Simulation summary

Formula	Symmetry	Case	experiment	Method	Remark	Result
orthorhombic Zn2CrGe2	No. 44	-	-	RPBE	-	net magnetization 0.73 Bohr magnetons per atom
tetragonal ordered Zr0.75Ti0.25N	No. 139	-	-	DFT-PBEsol	-	heat of formation -1.92 eV atom⁻¹
orthorhombic Au2PbPSb	No. 38	-	-	DFT-PBEsol	-	theoretical density 9.938 g/cm^3; mean nearest-neighbour distance 2.486 angstrom; unit-cell edge length a 11.93 angstrom; cell parameter along the b axis 3.519 angstrom; lattice parameter c 12.00 angstrom; average first-shell bond length around the Pb site 3.166 angstrom
hexagonal cobalt aluminide (CoAl)	No. 194	-	-	LAK	-	N(E) within ~0.2 eV of EF 0.566 states/eV per atom; mean carrier speed at the Fermi energy 4.288 10⁵ m/s; DOS spin polarization near EF -54.83 %; maximum local spin moment 1.146 μ_B
GeVCSn	R3m	at 4 GPa	-	DFT (LDA)	-	N(E) within ~0.2 eV of EF 0.577 states/eV per atom; mean carrier speed at the Fermi energy 5.250 10⁵ m/s
monoclinic Nb3Te5Se	No. 8	-	-	DFT-r2SCAN	-	N(E) within ~0.2 eV of EF 0.569 states/eV per atom
hexagonal LaNiLi	No. 189	uniaxially strained by -3.6% along [0001]	-	DFT-PBE	-	strain averaged over the two transverse directions 1.480 %
tetragonal ordered AlAs0.8Sb0.2	No. 119	biaxially strained by +1% in the (001) plane	-	DFT-PBEsol	without LO-TO splitting	highest Γ-point phonon frequency 367 cm-1
tetragonal K4PtNiH4	No. 123	uniaxial [110] strain of -3%, laterally clamped	-	MACE-MPA-0+D3(BJ) (machine-learned potential)	-	strain energy per atom 2.107 meV/atom; uniaxial stress σ (positive in tension) -1.178 GPa
hexagonal vanadium diboride	-	biaxially strained by -3% in the (0001) plane	unstrained VB2 (P6/mmm): volume = 7.93 Å³/atom (295 K, diffraction)	MACE-MPA-0 (machine-learned potential)	-	cell volume per atom 7.5 A^3/atom
rhombohedral ordered Ge0.5Sn0.5N	No. 166	under 7.5 GPa	-	DFT-r2SCAN	-	unit-cell edge length a 3.249 angstrom; lattice parameter c 16.27 angstrom; theoretical density 7.348 g/cm^3; mean nearest-neighbour distance 2.269 angstrom
WSeTe	-	sheet, +1% equibiaxial in-plane strain	-	CHGNet 0.3.0 (machine-learned potential)	-	minimum optical phonon frequency ω_min at the Γ point (imaginary modes negative) 95.62 cm-1